Computed values

ordered ReSTe$_{0.25}$Se$_{0.75}$ in R3m, No. 160 was studied in HISS, where its volume equals 19.1 Å³ per atom. Within DFT (r2SCAN), HgPb3Se3Te in R3m (at 2 GPa) is found to have a volume of 27.5 Å³ per atom. Within optPBE-vdW, Zn$_2$SnPbSb$_4$ in I-4, No. 82 (pressurized to 1.5 GPa) is found to have a volume of 32.7 Å³ per atom. Pb$_3$SSe$_2$ in P-3m1, No. 164 was studied in PET-OMAD-S (machine-learned potential), where its volume equals 27.5 Å³ per atom. La2CdO2 in Fmmm was studied in DFT (LDA), where its volume equals 21.4 Å³ per atom. NaLiCuPS$_4$ in I-4, No. 82 (biaxially strained by +0.8% in the (001) plane) was studied in DFT (r2SCAN), where its volume equals 19.6 Å³ per atom. Within r²SCAN+SOC, Ta$_2$MoLi in P4/mmm, No. 123 is found to have a volume of 16.1 Å³ per atom. Within DFT (LDA), ordered AlSb$_{0.6}$As$_{0.4}$ in Cm, No. 8 is found to have a volume of 25.8 Å³ per atom. alpha-PbO2-type GeO$_2$ in Pbcn, No. 60 was studied in HISS, where its volume equals 8.9 Å³ per atom. Experimentally, GeO2 (P42/mnm) has a volume of 9.20 Å³/atom (diffraction). ordered ZrSi$_{0.25}$Ge$_{0.75}$ in Pm, No. 6 was studied in DFT (r2SCAN), where its volume equals 18.5 Å³ per atom. TiIrRuSn in I-4m2, No. 119 was studied in AM05, where its volume equals 15.3 Å³ per atom. cinnabar-type HgSe in P3221 (-1.5% biaxial strain in the (11-20) plane) was studied in PBEsol+D3(BJ), where its volume equals 23.5 Å³ per atom. In experiments on unstrained HgSe (F-43m), the volume is 27.98 Å³/atom (diffraction). Hg$_6$Se$_5$Te in P3m1, No. 156 was studied in r²SCAN+rVV10, where its volume equals 30.0 Å³ per atom. Within HISS+SOC, MgY$_3$C in Pm-3m, No. 221 (+3% strain applied along the [110] axis) is found to have a volume of 25.3 Å³ per atom. Zn$_2$Sn$_2$AsBiSb$_2$ in C2, No. 5 was studied in DFT (PBEsol), where its volume equals 30.1 Å³ per atom. BaCrNiAs$_2$ in I-4m2, No. 119 (pressurized to 16 GPa) was studied in SevenNet-l3i5 (machine-learned potential) (remark: doubtful: it relaxed to a cell whose proportions differ from the given one's by over 8%), where its volume equals 17.2 Å³ per atom. Ag$_3$As$_{11}$ in Cm, No. 8 (biaxially strained by +2% in the (001) plane) was studied in DFT (PBEsol), where its volume equals 24.7 Å³ per atom. Within DFT (PBEsol), Y$_2$CuGa in Fm-3m, No. 225 is found to have a volume of 21.3 Å³ per atom. Within PET-OMAD-S (machine-learned potential), LiAsSe2 in R3m is found to have a volume of 20.6 Å³ per atom. In experiments on LiAsSe2 (Cc), the volume is 21.74 Å³/atom (100 K, diffraction). Within r²SCAN+rVV10, Hf$_2$ZrAg in P4/mmm, No. 123 is found to have a volume of 20.8 Å³ per atom. ordered Hf$_{0.25}$Zr$_{0.25}$Ti$_{0.5}$TaGe in Amm2, No. 38 was studied in MACE-MPA-0 (machine-learned potential), where its volume equals 18.0 Å³ per atom. ScPdAu$_4$ in C2/m, No. 12 was studied in DFT (LDA), where its volume equals 16.4 Å³ per atom. Within PET-MAD-S 1.6+D3(BJ) (machine-learned potential), ordered Ga$_{0.25}$Al$_{0.75}$N in Amm2, No. 38 (+2% strain applied along the [100] axis) is found to have a volume of 10.7 Å³ per atom. Within PET-OMat-S (machine-learned potential), Zr$_8$Co$_3$Ni in P422, No. 89 is found to have a volume of 18.5 Å³ per atom.